β-SSn (space group Cmcm), biaxial ε_∥ = -1%, (100) plane / MACE-MPA-0+D3(BJ) (machine-learned potential) / energy relative to the unstrained cell 0.741 meV/atom / mean in-plane stress, positive in tension -0.528 GPa
trigonal Te (space group P3121) / RPBE+D3 / volume 33.9 Å³/atom; vs observed: volume = 33.94 Å³/atom (diffraction)
trigonal AlAsIn2Sb2 (space group P3m1), (0001) biaxial strain, ε_∥ = +2.4%, ε_⊥ = 0 / PET-MAD-S 1.6 (machine-learned potential) / energy relative to the unstrained cell 12.51 meV/atom / mean in-plane stress, positive in tension 2.586 GPa
T1-phase NaNbO3 (space group Cmcm), -4.5% biaxial strain in the (001) plane / DFT (PBEsol) / lattice constant a 7.373 Å / lattice constant b 7.455 Å / lattice constant c 7.988 Å / density 4.959 g/cm³ / mean distance to the nearest neighbour 2.029 Å / shortest distance from Na to its first shell of neighbours 2.289 Å; vs observed: unstrained NaNbO3 (Pbcm): density = 4.57 g/cm³ (theoretical (X-ray) density)
rhombohedral CsGeBr3 (space group R3m) / HSEsol / calculated smallest direct gap 0.843 eV
Bi2InSbSe6, two-dimensional crystal / PBE+D4 (remark: doubtful) / electron affinity 4.85 eV
dhcp Al (space group P63/mmc), biaxial ε_∥ = +1%, (0001) plane / PET-OMat-S (machine-learned potential) (remark: without LO-TO splitting) / top optical phonon 299 cm-1
SnGeSi14 (space group P-42m) / SCAN (remark: doubtful: it includes the strain energy of another functional's geometry) / energy of formation 0.05 eV/atom
Li2MnF6 (space group P-31c) / CHGNet 0.3.0 (machine-learned potential) / energy relative to the P-3m1 structure -8.64 meV/atom
rhombohedral Au3Mn3O8 (space group R32) / PET-OMat-S (machine-learned potential) (remark: without LO-TO splitting) / top optical phonon 571 cm-1
tetragonal Al4CaPbS8 (space group P422) / DFT (PBE) / density 3.151 g/cm³ / mean distance to the nearest neighbour 2.388 Å / lattice constant a 7.363 Å / lattice constant c 5.946 Å / mean distance from the S site to its 2 nearest neighbours 2.276 Å
monoclinic N3Nb2Ta (space group Cm) / optB88-vdW / density of states within about 0.2 eV of the Fermi level 0.086 states/eV per atom